HSE06@PBE predicts that cubic ordered Ba0.75Sr0.25O (Pm-3m) (ε_[001] = +4.5%, uniaxial) has a theoretical energy gap of 3.54 eV.

MACE-MPA-0 (machine-learned potential) predicts that filled skutterudite Ru4LaP12 has a lowest Γ-point phonon frequency excluding acoustic modes (imaginary reported as negative) of 82.79 cm⁻¹.

MACE-MPA-0 (machine-learned potential) gives a sheet of MoS2 an average in-plane Young's modulus Y_2D of 75.61 N/m.

In experiments on unstrained LiOH (P4/nmm), the volume is 9.08 Å³/atom (diffraction). r²SCAN+D3(BJ) gives tetragonal LiOH (P4/nmm) (biaxially strained by -1% in the (001) plane) a cell volume per atom of 8.1 Å³/atom.

MACE-MPA-0 (machine-learned potential) predicts that cubic Ni4NbTi (F-43m) has a bulk elastic modulus of 191 GPa.

r2SCAN gives rhombohedral CeB3C3 (R3m) (biaxially strained by +1.5% in the (0001) plane) (remark: doubtful: the cells may be in different spin or electronic states, so their differences needn't come from the stated change) an electronic DOS in a window of about ±0.2 eV centered on the Fermi energy of 0.509 states/eV per atom.

PET-MAD-S 1.6 (machine-learned potential) predicts that HfZr2N3 (C2/m) has an energy per atom referenced to the P2/m atomic arrangement of -3.506 meV per atom.

PBE+D3(BJ) predicts that monoclinic SbGaSe2Te (Cm) (biaxially strained by +1% in the (100) plane) has an energy difference ΔE with respect to the unstrained lattice of 1.042 meV per atom and an average in-plane normal stress (+ tensile, − compressive) of 0.766 GPa.

PBE gives alpha-Zr (P63/mmc) ([0001]–[1-100] shear strain: +1.12%) (remark: without LO-TO splitting) a highest Γ-point phonon frequency of 151 cm⁻¹.

When NiF2 (P42/mnm) is measured, the band gap is 9.0 eV. r²SCAN0 gives rutile NiF2 a theoretical energy gap of 7.88 eV.

When W0.5Mo0.5SSe (alloy, P63/mmc) is measured, the optical gap is 1.74 eV (nanostructure, UV-Vis absorbance). GW (G₀W₀@PBE) gives monoclinic ordered W0.5Mo0.5SSe (Pm) (biaxially strained by -4.5% in the (001) plane) (remark: doubtful) a theoretical energy gap of 1.27 eV.

rigid-ion Morse (force field) gives orthorhombic ordered Zr0.5Ti0.5O2 (Cmmm) (biaxially strained by +1.6% in the (100) plane) a cell volume per atom of 11.9 Å³/atom.

PET-OMat-S (machine-learned potential) predicts that orthorhombic PbGe7 (Pmm2) has a bulk elastic modulus of 50 GPa.

r2SCAN predicts that scheelite-type VLuO4 has an average electron effective mass of 2.26 mₑ.

PBEsol gives a freestanding sheet of ordered W0.5Mo0.5Te2 (under an in-plane biaxial strain of +2.4%) an EA of 3.96 eV.

PBE+U predicts that orthorhombic CrTiY2O7 (Cmc21) has a cell volume per atom of 11.9 Å³/atom.

r²SCAN+rVV10 gives tetragonal RuO2 (I41/amd) an electronic DOS in a window of about ±0.2 eV centered on the Fermi energy of 0.617 states/eV per atom.

When Li4SiO4 (P21/m) is measured, the density is 2.388 g/cm³ (ceramic, biphasic sample with nominal 50 mol% Li2TiO3, XRD Rietveld refinement). PBEsol predicts that orthorhombic Li4SiO4 (Cmcm) has a mass density of 2.459 g/cm³, an avg. NN distance r_NN of 1.776 Å, an a of 7.557 Å, a cell parameter along the b axis of 7.290 Å, a lattice parameter c of 5.876 Å and an average Si-site bond length (4 nearest neighbors) of 1.654 Å.

PBEsol gives cubic BaTiO3 (Pm-3m) (-1.5% biaxial strain in the (001) plane) (remark: doubtful) a hole conductivity effective mass (directional harmonic mean) of 1.131 mₑ.

PBEsol predicts that In2GaAlN4 (P21) (+4.5% shear strain between [100] and [010]) (remark: without LO-TO splitting) has a highest Γ-point phonon frequency of 697 cm⁻¹.

PBEsol predicts that trigonal SnHf2O6 (P-3m1) has an a of 3.529 Å, a lattice parameter c of 8.931 Å, a mass density of 9.854 g/cm³, an avg. NN distance r_NN of 2.172 Å, a d_min(Sn–first shell) of 2.180 Å and a maximum first-shell bond length around tin of 2.261 Å.

MACE-MPA-0 (machine-learned potential) predicts that Sn2SSe (Pmmn) has a heat of formation of -0.42 eV atom⁻¹.

SevenNet-l3i5 (machine-learned potential) predicts that tetragonal Ru2PdSi3 (P4mm) has a cell volume per atom of 13.8 Å³/atom.

PBE predicts that trigonal ZnMnO2 (P3m1) has an electronic DOS in a window of about ±0.2 eV centered on the Fermi energy of 0.093 states/eV per atom, a spin polarization ratio near the Fermi energy of 78.25 % and a highest spin moment of any atom of 4.506 Bohr magnetons.

PBEsol predicts that orthorhombic Co3Fe (Pmm2) (biaxially strained by -0.5% in the (001) plane) has a cell volume per atom of 10.6 Å³/atom.

Experiment gives SnNbS2 (P63/mmc) at ambient pressure a volume of 20.78 Å³/atom (diffraction). PBEsol predicts that hexagonal SnNbS2 (P63/mmc) (P = 6 GPa) has a cell volume per atom of 19.1 Å³/atom.

LDA predicts that rhombohedral ordered Sn0.5Ge0.5Se0.5Te0.5 (R3m) has a bulk elastic modulus of 46 GPa.

HSE06 predicts that O3-CoNaO2 (ε_[1-100] = +1%, uniaxial) has a theoretical energy gap of 4.00 eV.

LDA gives cubic SnPbBa2O6 (Fm-3m) a cell volume per atom of 14.4 Å³/atom.

RPBE gives LaAgOS (P3m1) (+1.6% biaxial strain in the (0001) plane, other dimensions held) a theoretical energy gap of 0.44 eV.

r2SCAN gives trigonal MgCu2SiS4 (P-3m1) (remark: doubtful: it includes the strain energy of another functional's geometry) a heat of formation of -0.45 eV atom⁻¹.

GLLB-SC predicts that monoclinic ordered Mg0.25Cd0.5Zn0.25Te (Pm) (P = 1.5 GPa) has an average electron effective mass of 0.12 mₑ.